Computed values

[r²SCAN+rVV10] Y₆C₃I₇ (space group No. 8): density = 5.36 g/cm³, formation energy with respect to competing phases = 16 meV per atom, cohesive energy = 4.95 eV per atom, DOS at the Fermi level = 0.21 per eV per atom
[the Bethe-Salpeter equation (on r²SCAN's bands)] thallium cadmium fluoride fluoroperovskite (space group No. 221): BSE binding energy of the lowest singlet exciton = 0.796 eV, energy of the first bright exciton relative to the lowest singlet exciton = 0.000 meV, total oscillator strength of the lowest bright exciton = 11.10 per nm³, singlet–triplet energy gap ΔEST = 560.3 meV
[r2SCAN meta-GGA] strontium tin telluride (Sr₄SnTe₅) (space group No. 44): atomic volume = 37.0 Å³ per atom
[HSE06 hybrid DFT] cerium thorium oxide (Ce₂ThO₆) (space group No. 71): calculated energy gap = 3.46 eV
[r2SCAN meta-GGA] AlBS3 (space group Cc): atomic volume = 18.1 Å³ per atom
[the Bethe-Salpeter equation (on r²SCAN's bands, from G0W0's gap)] barium tin tantalum oxide (Ba₃SnTa₂O₉) (space group No. 176), gap: G0W0: calculated first bright exciton energy (based on the G0W0 gap) = 3.50 eV
[G0W0@r²SCAN (with r²SCAN's spin-orbit coupling added)] potassium aluminum telluride (KAlTe₂) (space group No. 140): calculated direct QP gap (G₀W₀+SOC) = 3.12 eV, calculated energy of the minimum direct gap above Eg in G₀W₀ with SO coupling = 0.20 eV
[r2SCAN meta-GGA] hafnium nickel antimonide (HfNiSb) (space group No. 216): atomic volume = 18.7 Å³ per atom
[linear response in r²SCAN] Y-Rh-Ir compound Y₂RhIr (space group No. 225): EPC constant λ calculated with r2SCAN = 0.07
[r2SCAN meta-GGA] ordered Zr₀.₅Ti₀.₅N (space group No. 166): formation energy from the elements = -1.88 eV per atom
[r2SCAN meta-GGA] NaLiTeO₄ (space group No. 10): ε∞ = 2.85, lowest optical phonon frequency at Γ = 69 cm^-1, highest Γ-point phonon frequency including LO–TO splitting = 809 cm^-1, wavenumber of the lowest infrared-active vibration = 69 cm^-1, static birefringence = 1.63
[r2SCAN meta-GGA] Ba4GeTe2 (space group I-42d): net spin moment = 0.00 μB per atom
[HSE06 hybrid DFT] LiNbTeO₆ (space group No. 149): calculated energy gap = 3.62 eV
[r²SCAN+rVV10] Li-Lu-Ni-Sn compound LiLuNiSn (space group No. 216): net spin moment = 0.00 μB per atom
[optB86b-vdW] Sr₃Cu₂S₂F₄ (space group No. 139): atomic volume = 16.5 Å³ per atom
[r2SCAN meta-GGA] YZnAsO (space group No. 166): calculated energy gap = 1.12 eV [measured: YZnAsO (P4/nmm): band gap = 1.9 eV (optical)]
[Boltzmann equation in PET-MAD, on a structure that the potential relaxed and DFT didn't] rubidium lithium cobalt fluoride (Rb₂LiCoF₆) (space group No. 164), temperature: 300: ratio of coherences' conductivity κC to total lattice thermal conductivity at 300 K (Boltzmann equation, machine-learned force field) = 11 %, τ_4ph⁻¹/τ_tot⁻¹ for heat-carrying phonons at T = 300 K (machine-learned potential, Boltzmann equation) = 16 %, phonon mean-free-path at a normalised accumulated thermal conductivity of 0.5 at 300 K (Peierls–Boltzmann equation, ML interatomic potential) = 6.5 nm
[r2SCAN meta-GGA] thorium titanium oxide (ThTiO₄) (space group No. 14) (remark: without LO-TO splitting): ω_max(Γ) = 785 cm^-1
[r2SCAN meta-GGA] ThTeO5 (space group C2/c): calculated smallest direct band-gap energy Eg,dir = 3.01 eV
[PBEsol, quasi-harmonic to first order] Tb2HgTl3 (space group Cmmm): αL (directional mean, 300 K, PBEsol) = 19.0 ppm/°C, average Grüneisen parameter at 300 K (PBEsol) = 2.07, PBEsol thermal pressure coefficient at 300 K = 3.40 MPa/K
[r2SCAN meta-GGA] Sr₂AgPI₂ (space group No. 194): calculated smallest direct band-gap energy Eg,dir = 1.23 eV
[r²SCAN+rVV10] CsPbCl₃ (cesium lead trichloride) (space group No. 167): formation energy from the elements = -1.82 eV per atom
[r²SCAN+D4] WS4 (space group C2): formation energy from the elements = -0.51 eV per atom
[r²SCAN+rVV10] NaBiF₆ (sodium hexafluorobismuthate) (space group No. 148): static dielectric constant κ = 4.4
[r2SCAN meta-GGA] sodium gold antimonide (NaAuSb) (space group No. 216): energy width of the hyperbolic regime = 0.00 eV, chroma √(a*² + b*²) = 32, CIELAB L* = 63, a* = 25, yellowness (b*) = 20, smallest principal plasma frequency ħω_p = 5.40 eV
[r²SCAN+rVV10] cesium manganese telluride (Cs₂MnTe₂) (space group No. 72): me* = 1.14 mₑ
[r²SCAN+rVV10 with independent particles and HSE06's gap, where absorption reaches 1 per μm] WTeO₅ (space group No. 4), gap: HSE06, wavelength: 589, thickness: 500: photon energy at which the absorption coefficient reaches 1 μm⁻¹ = 3.76 eV
[r²SCAN+U] CuCrO₂ (cuprous chromite) (space group No. 62): net spin moment = 0.00 μB per atom
[r²SCAN, of the electrons alone, at long wavelengths] radium palladium zirconium oxide (Ra₂PdZrO₆) (space group No. 160): refr. index = 2.256, double refraction = 0.210
[DFT (PBEsol)] C11b tungsten disilicide: ρ(300 K) for 8 nm × 8 nm wire = 20.8 uOhm cm
[r²SCAN, from the optical spectrum] HgNbS2 (space group P-6m2), wavelength: 633, thickness: 10: conduction-electron plasma energy = 3.59 eV
[r2SCAN meta-GGA] Li-Ba-Zn compound Li₆BaZn₂ (space group No. 166): atomic volume = 23.0 Å³ per atom